Simulation summary

KMgBi (P4/nmm) | PET-OMAD-S (machine-learned potential) | frequency of the lowest Γ-point optical mode (negative values denote imaginary frequencies): 51.27 1/cm
Al₂AsSb (R3m, #160) | DFT (PBEsol) | directional harmonic mean hole mass ⟨1/mh*⟩⁻¹: 0.191 m₀ | polycrystalline shear modulus in the Voigt-Reuss-Hill approximation: 32.86 GPa | Young's modulus (Voigt–Reuss–Hill average): 83.51 GPa | C11: 109.4 GPa | C12: 37.86 GPa
Zr₃GeO₈ (Pmm2, #25) | DFT-LDA | average electron effective mass: 0.50 m₀
LiSnV₂F₉ (lithium tin vanadium fluoride) (C2/c, #15) | DFT (r2SCAN) | largest single-site spin moment (m_max): 1.940 μ_B
InGa₃Te₄ (indium gallium telluride) (P3m1, #156), (0001)-plane biaxial strain: +1.6% | PET-OMAD-S+D3(BJ) (machine-learned potential) | volume per atom: 29.6 A^3/atom
Ge₃Si₂ (R3m, #160), (100)-plane biaxial strain: -1.5% | DFT (PBEsol) | ΔE vs. the undeformed cell: 5.838 meV per atom | avg. in-plane stress (+ = tension): -2.907 GPa
KTiHf2O6 (Amm2) | DFT (PBEsol) | volume per atom: 13.5 A^3/atom
chromium thiobromide (Pmmn, #59), +1.6% axial strain in the [001] direction | B3LYP | largest single-site spin moment (m_max): 2.816 μ_B; vs measured: CrSBr (Pmmn): ordered moment = 3.09 μB (for Cr, at 1.8 K, by neutron diffraction, on a powder)
θ-aluminum(III) oxide (C2/m, #12), (001)-plane biaxial strain: +4.5% | DFT (PBE) | volume per atom: 10.3 A^3/atom; vs measured: unstrained Al2O3 (C2/m): volume = 9.37 Å³/atom (diffraction)
PbZn₄SeTe₄ (R3m, #160) | PET-MAD-S 1.6 (machine-learned potential) | volume per atom: 30.2 A^3/atom
NaLiTaNbO₆ (R3, #146), (101̄0)-plane biaxial strain: +2% | DFT (PBE) | lattice constant c: 14.21 angstrom | density: 5.520 g/cm3 | mean NN distance: 1.973 angstrom | minimum distance from Ta to its nearest neighbors: 1.895 angstrom | longest Ta bond length in the first coordination shell: 2.183 angstrom | strain component in the direction normal to (101̄0): -1.064 %
SnSi₃O₈ (C2/m, #12), (010)-plane biaxial strain: -3% | rigid-ion Morse (force field) | volume per atom: 8.9 A^3/atom
PbAs₂S₄ (Pnma, #62), at p = 6 GPa | DFT-LDA | calculated direct band gap: 0.731 eV
KLiNb2O6 (R3) | DFT (PBE) (remark: doubtful) | frequency of the lowest Γ-point optical mode (negative values denote imaginary frequencies): 15.34 1/cm
SnGeSi2O8 (Immm) | HSE06@PBE | calculated direct band gap: 4.044 eV
SnZnO2 (P4mm) | rev-vdW-DF2 | volume per atom: 17.3 A^3/atom
WMo3 (R-3m), +1.2% uniaxial strain along [1-100] | DFT (PBE) | volume per atom: 16.0 A^3/atom
WMoO₄ (tungsten molybdenum oxide) (Cm, #8) | PBE+D3(BJ) | volume per atom: 11.5 A^3/atom
MgAgP (magnesium silver phosphide) (P6̄2m, #189) | PET-OMat-S (machine-learned potential) | compression modulus: 79 GPa
SnSSe (C2/m, #12), +2% axial strain in the [010] direction | PET-OMat-S+D3(BJ) (machine-learned potential) | volume per atom: 24.5 A^3/atom
HfTi₃Si₄ (hafnium titanium silicide) (P2₁/m, #11), P21/m ordering, 30% unlike pairs | DFT (PBE) | enthalpy of formation: -0.77 eV atom⁻¹
FeCrSi₂ (iron chromium silicide) (P2₁, #4) | RPBE | magnetic moment: 0.27 μB/atom
CrPt₃Si₄ (chromium platinum silicide) (R3, #146) | DFT (r2SCAN) (remark: doubtful: it includes the strain energy of another functional's geometry) | enthalpy of formation: -0.33 eV atom⁻¹
wurtzite zinc telluride (P6₃mc, #186) | revPBE+D3(BJ) | enthalpy of formation: -0.32 eV atom⁻¹; vs measured: ZnTe (F-43m): formation enthalpy = -119 kJ/mol, or -0.618 eV per atom (at 298 K)